full-Heusler Ni2NbGa: calculated and measured properties

Band gap
- calculated, r2SCAN+SOC: 0.00 eV
- calculated, MS-B86bl: 0.00 eV
- calculated, r2SCAN+rVV10: 0.00 eV
- calculated, vdW-DF-cx: 0.00 eV
- calculated, HSE12s: 0.00 eV
- calculated, HSE06: 0.00 eV
- calculated, LDA: 0.00 eV
- calculated, MS1: 0.00 eV
- calculated, HSEsol: 0.00 eV
- calculated, TPSS: 0.00 eV
- calculated, PBEsol: 0.00 eV
- calculated, PBE: 0.00 eV
- calculated, r²SCAN: 0.00 eV
- calculated, WC: 0.00 eV
- measured: 0 eV (Heusler, a metal, no gap)

Debye temperature
- calculated, r²SCAN: 335 K
- measured: 240 K (calorimetric, low-temperature specific heat)

Lattice constant a
- calculated, optB86b-vdW: 5.95 Å
- calculated, rev-vdW-DF2: 5.957 Å
- calculated, LDA: 5.856 Å
- calculated, PBE: 5.989 Å
- calculated, PBE0: 5.926 Å
- calculated, RPBE: 6.034 Å
- calculated, OFR2: 5.923 Å
- calculated, vdW-DF2: 6.132 Å
- calculated, revPBE+D3: 5.891 Å
- calculated, r²SCAN: 5.933 Å
- calculated, PBEsol: 5.91 Å
- calculated, HSE06: 5.927 Å
- calculated, r2SCAN+rVV10: 5.916 Å
- calculated, vdW-DF3-opt2: 5.951 Å
- measured: 5.956 Å (experimental value quoted from Waki et al.)